Al8 Co3 Ni4 Rh1 in P4/mmm, no. 123 by PET-OMat-S (machine-learned potential) => V/N 12.1 A^3/atom
Cu3Mn in Pmmm by MACE-MPA-0 (machine-learned potential) (remark: not the ground state) => V/N 12.6 A^3/atom
ordered Mg$_{0.5}$Zn$_{0.5}$Si$_{2}$O$_{5}$ in Amm2, no. 38 by HSE03 => calculated lowest direct bandgap 5.850 eV
Mn in Fmmm, no. 69, at 10 GPa by PBE => V/N 10.7 A^3/atom [observed: Mn (I-43m) at ambient pressure: volume = 12.20 Å³/atom (diffraction)]